Computed values

With DFT (r2SCAN), we obtain for Ba$_4$CoCuSi$_6$ (#42) a net magnetization of 0.1 Bohr magnetons per atom.

Calculations on MgSn$_3$N$_4$ (#221) with DFT (PBEsol) yield a N(E) within ~0.2 eV of E$_F$ of 0.203 states/eV per atom, a G$_{VRH}$ of 93.78 GPa, a VRH Young's modulus of 236.1 GPa, a C$_{11}$ of 275.8 GPa, a C$_{12}$ of 107.0 GPa and a C$_{44}$ of 100.6 GPa.

With HSEsol, we obtain for Mg$_6$SnAl (#123) a N(E) within ~0.2 eV of E$_F$ of 0.348 states/eV per atom.

Calculations on Sc$_4$ZrFe$_5$ (#123) with vdW-DF-cx+SOC yield a net magnetization of 0.2 Bohr magnetons per atom.

Calculations on Ni$_2$Co$_3$Cu$_3$Al$_2$ (#6) with DFT (LDA) yield a N(E) within ~0.2 eV of E$_F$ of 1.230 states/eV per atom, a spin polarization near the Fermi level of -62.20 % and a highest spin magnetic moment among all atomic sites of 1.613 μ_B.

With DFT (PBEsol), we obtain for Ta$_2$FeSi$_2$ (#127) a V/N of 14 Å3/atom.

Calculations on C$_4$H$_9$N$_7$ (#11) (under 4 GPa) with r2SCAN+D3(BJ) yield a cell parameter a of 6.656 Å, a b lattice parameter of 6.008 Å, a lattice parameter c of 7.481 Å, a mass density of 1.726 g cm⁻³, a nearest-neighbor distance averaged over all atoms of 1.129 Å and a shortest bond length from H to its first coordination sphere of 1.016 Å. Measurements on C4H9N7 (P21/m) find a = 7.004, b = 7.018, c = 7.719 Å (single crystal, 273.15 K, single-crystal X-ray diffraction, on the paper's own axes).

Calculations on Fe$_5$PtPdNi (#38) with DFT (PBEsol) yield a V/N of 12 Å3/atom.

Calculations on CdCoOS (P4/nmm) with hybrid DFT (HSE06) yield a net magnetization of 0.7 Bohr magnetons per atom.

With r2SCAN+D3(BJ), we obtain for TaPtS4 (P2/m) (at 1 GPa) a longest center-to-vertex distance in the Pt coordination polyhedron of 2.420 Å and a change in cell volume of -2.618 %.

With hybrid DFT (HSE06), we obtain for Na$_3$VTe$_4$ (#160) (under 6 GPa) a calculated bandgap energy of 0.5 eV.

Calculations on Mo3NbSe8 (P-6m2) with HSE06+D3(BJ) yield a N(E) within ~0.4 eV of E$_F$ of 0.171 states/eV per atom.

Calculations on Ba$_4$BiTe$_2$I (#139) with evGW@r2SCAN yield a calculated lowest direct band-gap energy E$_{dir}$ of 1.636 eV.

Calculations on Mo$_3$Nb$_7$ (#12) with hybrid DFT (HSE06) yield a N(E) within ~0.2 eV of E$_F$ of 0.756 states/eV per atom.

Calculations on InGa$_2$AlSb$_4$ (#111) with PET-MAD-S 1.6 (machine-learned potential) yield a G$_{VRH}$ of 24.67 GPa, a VRH Young's modulus of 62.89 GPa, a C$_{11}$ of 68.08 GPa, a C$_{12}$ of 35.02 GPa, a C$_{13}$ of 35.51 GPa and a C$_{33}$ of 70.25 GPa.

With SevenNet-0 (machine-learned potential), we obtain for Au$_5$Mn$_2$Sb (#139) (remark: without LO-TO splitting) a highest optical phonon frequency at Γ of 199 cm^-1.

Calculations on Mn$_4$RuGe (#65) with hybrid DFT (HSE06) yield a calculated bandgap energy of 0.0 eV.

Calculations on B4AlP3As2 (Imm2) with DFT (r2SCAN) yield a hole effective mass (harmonic mean over directions) of 0.298 m_0, a G$_{VRH}$ of 114.7 GPa, a VRH Young's modulus of 268.5 GPa, a ν (Hill average) of 0.170 and a Vickers hardness (empirical model) of 17.32 GPa.

With DFT (PBEsol), we obtain for RbVBr$_6$ (#216) a G$_{VRH}$ of 2.48 GPa, a VRH Young's modulus of 6.85 GPa, a C$_{11}$ of 11.32 GPa, a C$_{12}$ of 8.77 GPa and a C$_{44}$ of 3.87 GPa.

With DFT (PBEsol), we obtain for TaMoN (#129) (uniaxially strained by -2% along [001]) a N(E) within ~0.2 eV of E$_F$ of 0.276 states/eV per atom, a total energy per atom referenced to zero strain of 7.879 meV atom⁻¹ and a uniaxial normal stress (compression negative) of -10.56 GPa.

Calculations on Li$_3$BrI$_2$ (#44) with PET-OMat-S (machine-learned potential) yield a G$_{VRH}$ of 5.77 GPa, a VRH Young's modulus of 15.45 GPa, a ν (Hill average) of 0.340, a longitudinal sound speed in the polycrystalline material of 2.722 km s⁻¹, a polycrystalline transverse sound velocity of 1.341 km s⁻¹ and a Debye characteristic temperature from elastic data of 143.3 K.

Calculations on Ta$_2$Cu$_2$C (#166) with r2SCAN+SOC yield a V/N of 14 Å3/atom.

With SevenNet-0+D3(BJ) (machine-learned potential), we obtain for Ga$_4$AlAs$_2$Sb$_3$ (#44) a ΔH$_f$ of -0.2 eV/atom.

Calculations on BaNi2Si (P63/mmc) with DFT (r2SCAN) yield an incompressibility of 81 GPa.